Simulation summary

PET-OMat-S (machine-learned potential) gives GeSi3O8 (Pmmm) an average κL at 300 K of 41.38 W m-1 K-1 and an average κL at 300 K (isotopically pure) of 42.59 W m-1 K-1. PET-MAD-S 1.6+D3(BJ) (machine-learned potential) predicts that Cs2Pt (#225) has an average κL at 300 K of 0.981 W m-1 K-1 and an average κL at 300 K (isotopically pure) of 0.982 W m-1 K-1. PET-OMAD-S (machine-learned potential) predicts that SnGeO4 (I-4m2) has an average κL at 300 K of 11.44 W m-1 K-1, a κL perpendicular to c at 300 K of 11.73 W m-1 K-1, a phonon thermal conductivity along the c-axis at 300 K of 10.87 W m-1 K-1 and an average κL at 300 K (isotopically pure) of 11.59 W m-1 K-1. PET-MAD-S 1.6 (machine-learned potential) predicts that In2AlN3 (#156) (-3% biaxial strain in the (0001) plane) has an average κL at 300 K of 69.06 W m-1 K-1, a κL perpendicular to c at 300 K of 79.00 W m-1 K-1, a phonon thermal conductivity along the c-axis at 300 K of 49.19 W m-1 K-1 and an average κL at 300 K (isotopically pure) of 69.56 W m-1 K-1. PET-MAD-S 1.6 (machine-learned potential) predicts that B2AsSb (#160) (-1.5% uniaxial strain along [1-100]) has an average κL at 300 K of 269.8 W m-1 K-1, a κL perpendicular to c at 300 K of 320.7 W m-1 K-1, a phonon thermal conductivity along the c-axis at 300 K of 168.0 W m-1 K-1 and an average κL at 300 K (isotopically pure) of 332.1 W m-1 K-1. PET-OMat-S+D3(BJ) (machine-learned potential) predicts that ordered In0.25Al0.75P (#115) has an average κL at 300 K of 28.22 W m-1 K-1, a κL perpendicular to c at 300 K of 34.09 W m-1 K-1, a phonon thermal conductivity along the c-axis at 300 K of 16.46 W m-1 K-1 and an average κL at 300 K (isotopically pure) of 28.27 W m-1 K-1. r2SCAN predicts that MgS (P42/mnm) (at 6 GPa) has an average κL at 300 K of 32.01 W m-1 K-1 and an average κL at 300 K (isotopically pure) of 34.62 W m-1 K-1. PET-OMat-S (machine-learned potential) gives Cd3ZnS4 (P-43m) (at 3 GPa) an average κL at 300 K of 9.844 W m-1 K-1 and an average κL at 300 K (isotopically pure) of 10.38 W m-1 K-1. PET-OMat-S (machine-learned potential) gives Ge3HfO8 (#65) an average κL at 300 K of 11.77 W m-1 K-1 and an average κL at 300 K (isotopically pure) of 11.95 W m-1 K-1. r2SCAN gives Zn4SO3 (#215) (remark: doubtful) an average κL at 300 K of 20.80 W m-1 K-1. PET-MAD-S 1.6+D3(BJ) (machine-learned potential) gives pseudobrookite-type Al2TiO5 an average κL at 300 K of 14.22 W m-1 K-1 and an average κL at 300 K (isotopically pure) of 14.27 W m-1 K-1. As measured, Al2TiO5 (Cmcm) has a thermal conductivity of 2 W/(m K). PET-OMat-S (machine-learned potential) predicts that zinc-blende BeS (F-43m) (-1% biaxial strain in the (111) plane) has an average κL at 300 K of 183.5 W m-1 K-1, a κL perpendicular to c at 300 K of 182.1 W m-1 K-1, a phonon thermal conductivity along the c-axis at 300 K of 186.4 W m-1 K-1 and an average κL at 300 K (isotopically pure) of 200.1 W m-1 K-1. PET-MAD-S 1.6 (machine-learned potential) gives ordered CdSe0.75Te0.25 (#156) an average κL at 300 K of 4.101 W m-1 K-1, a κL perpendicular to c at 300 K of 4.229 W m-1 K-1, a phonon thermal conductivity along the c-axis at 300 K of 3.845 W m-1 K-1 and an average κL at 300 K (isotopically pure) of 4.160 W m-1 K-1. PET-MAD-S 1.6 (machine-learned potential) gives MgCO3 (P321) (-2% uniaxial strain along [0001]) an average κL at 300 K of 9.308 W m-1 K-1, a κL perpendicular to c at 300 K of 9.918 W m-1 K-1, a phonon thermal conductivity along the c-axis at 300 K of 8.088 W m-1 K-1 and an average κL at 300 K (isotopically pure) of 9.405 W m-1 K-1. Experimentally, unstrained MgCO3 (magnesite, R-3c) has a thermal conductivity of 5.83 W/(m K) (polycrystal, 298 K, average over crystal orientations), a thermal conductivity of 5.83 W/(m K) (polycrystal, 298 K) and a thermal conductivity of 5.82 W/(m K) (298 K, natural). PET-OMat-S (machine-learned potential) gives wurtzite BeTe (P63mc) (+1.5% biaxial strain in the (11-20) plane) an average κL at 300 K of 52.21 W m-1 K-1, a κL perpendicular to c at 300 K of 53.13 W m-1 K-1, a phonon thermal conductivity along the c-axis at 300 K of 50.38 W m-1 K-1 and an average κL at 300 K (isotopically pure) of 93.94 W m-1 K-1. PET-OMat-S+D3(BJ) (machine-learned potential) predicts that In2Al2P3N (#25) has an average κL at 300 K of 15.12 W m-1 K-1 and an average κL at 300 K (isotopically pure) of 15.14 W m-1 K-1. PET-MAD-S 1.6 (machine-learned potential) predicts that SnGe2 (#164) (remark: metallic, and in good metals electrons carry most of the heat; the lattice part leaves out scattering by electrons, so may be too high) has an average κL at 300 K of 18.87 W m-1 K-1, a κL perpendicular to c at 300 K of 20.22 W m-1 K-1, a phonon thermal conductivity along the c-axis at 300 K of 16.19 W m-1 K-1 and an average κL at 300 K (isotopically pure) of 20.32 W m-1 K-1. PBEsol gives wolframite-type ZnMoO4 (remark: doubtful: two programs disagree under PBEsol) an average κL at 300 K of 3.549 W m-1 K-1 and an average κL at 300 K (isotopically pure) of 3.577 W m-1 K-1. PET-MAD-S 1.6 (machine-learned potential) gives InAl2N3 (#164) (at 3 GPa) an average κL at 300 K of 12.57 W m-1 K-1, a κL perpendicular to c at 300 K of 12.85 W m-1 K-1, a phonon thermal conductivity along the c-axis at 300 K of 12.02 W m-1 K-1 and an average κL at 300 K (isotopically pure) of 12.59 W m-1 K-1. PET-MAD-S 1.6 (machine-learned potential) predicts that Al3NP2 (P-4m2) (-1.5% uniaxial strain along [001]) has an average κL at 300 K of 40.81 W m-1 K-1, a κL perpendicular to c at 300 K of 45.32 W m-1 K-1, a phonon thermal conductivity along the c-axis at 300 K of 31.78 W m-1 K-1 and an average κL at 300 K (isotopically pure) of 40.81 W m-1 K-1. r2SCAN gives ordered Mg0.25Zn0.75O (#115) (+3% biaxial strain in the (001) plane) an average κL at 300 K of 30.35 W m-1 K-1, a κL perpendicular to c at 300 K of 33.19 W m-1 K-1, a phonon thermal conductivity along the c-axis at 300 K of 24.67 W m-1 K-1 and an average κL at 300 K (isotopically pure) of 32.48 W m-1 K-1. r2SCAN gives LuN (F-43m) an average κL at 300 K of 85.61 W m-1 K-1 and an average κL at 300 K (isotopically pure) of 85.69 W m-1 K-1. PBEsol gives SnPbTi2O6 (#107) (remark: doubtful: two programs disagree under PBEsol) an average κL at 300 K of 3.292 W m-1 K-1, a κL perpendicular to c at 300 K of 3.897 W m-1 K-1 and an average κL at 300 K (isotopically pure) of 3.302 W m-1 K-1. PET-MAD-S 1.6 (machine-learned potential) gives AlB4N5 (I-4m2) (at 7.5 GPa) an average κL at 300 K of 319.0 W m-1 K-1, a κL perpendicular to c at 300 K of 394.5 W m-1 K-1 and an average κL at 300 K (isotopically pure) of 379.5 W m-1 K-1. r2SCAN gives CaAl2Si2-type BaCd2As2 (remark: doubtful: two programs disagree under PBEsol) an average κL at 300 K of 3.512 W m-1 K-1, a phonon thermal conductivity along the c-axis at 300 K of 2.931 W m-1 K-1 and an average κL at 300 K (isotopically pure) of 3.546 W m-1 K-1. Measurements on it find a thermal conductivity of 2.83 W/(m K) (polycrystal, 295 K, laser flash) and a thermal conductivity of 2.8 W/(m K) (polycrystal, 300 K, less the electrons' part). PET-OMAD-S (machine-learned potential) predicts that ordered Mg0.8Zn0.2O (#166) (-0.8% biaxial strain in the (0001) plane) has an average κL at 300 K of 13.54 W m-1 K-1, a κL perpendicular to c at 300 K of 16.62 W m-1 K-1, a phonon thermal conductivity along the c-axis at 300 K of 7.382 W m-1 K-1 and an average κL at 300 K (isotopically pure) of 14.34 W m-1 K-1. PBEsol predicts that hexagonal Li3P (P63/mmc) has an average κL at 300 K of 3.224 W m-1 K-1, a κL perpendicular to c at 300 K of 3.262 W m-1 K-1, a phonon thermal conductivity along the c-axis at 300 K of 3.150 W m-1 K-1 and an average κL at 300 K (isotopically pure) of 3.244 W m-1 K-1. PET-OMat-S (machine-learned potential) gives AlB2As3 (#119) (at 2.5 GPa) an average κL at 300 K of 90.30 W m-1 K-1, a κL perpendicular to c at 300 K of 107.0 W m-1 K-1, a phonon thermal conductivity along the c-axis at 300 K of 56.89 W m-1 K-1 and an average κL at 300 K (isotopically pure) of 91.98 W m-1 K-1. PET-OMAD-S+D3(BJ) (machine-learned potential) predicts that zinc-blende InSb (#216) (at 1 GPa) has an average κL at 300 K of 12.63 W m-1 K-1 and an average κL at 300 K (isotopically pure) of 12.71 W m-1 K-1. In experiments on InSb (zincblende, F-43m) at ambient pressure, the thermal conductivity is 17 W/(m K) (298 K). PET-MAD-S 1.6+D3(BJ) (machine-learned potential) gives BaGaBO3F2 (#176) an average κL at 300 K of 2.901 W m-1 K-1, a κL perpendicular to c at 300 K of 2.892 W m-1 K-1, a phonon thermal conductivity along the c-axis at 300 K of 2.920 W m-1 K-1 and an average κL at 300 K (isotopically pure) of 2.932 W m-1 K-1. PET-OMAD-S (machine-learned potential) gives AlSb (F-43m) an average κL at 300 K of 42.66 W m-1 K-1 and an average κL at 300 K (isotopically pure) of 43.59 W m-1 K-1. In the lab, AlSb (F-43m) shows a thermal conductivity of 60 W/(m K) (298 K, undoped). PET-MAD-S 1.6+D3(BJ) (machine-learned potential) predicts that trigonal Se (#152) (at 2 GPa) has an average κL at 300 K of 3.043 W m-1 K-1, a κL perpendicular to c at 300 K of 1.740 W m-1 K-1, a phonon thermal conductivity along the c-axis at 300 K of 5.649 W m-1 K-1 and an average κL at 300 K (isotopically pure) of 3.093 W m-1 K-1. Measurements on Se (gray (trigonal), P3121) at ambient pressure find a thermal conductivity of 1.31 W/(m K) (in the basal plane, 298 K). Measurements on Se (gray, P3121) at ambient pressure find a thermal conductivity of 4.52 W/(m K) (along c, 300 K). Measurements on Se (hexagonal, P3121) at ambient pressure find a thermal conductivity of 2.04 W/(m K) (298 K).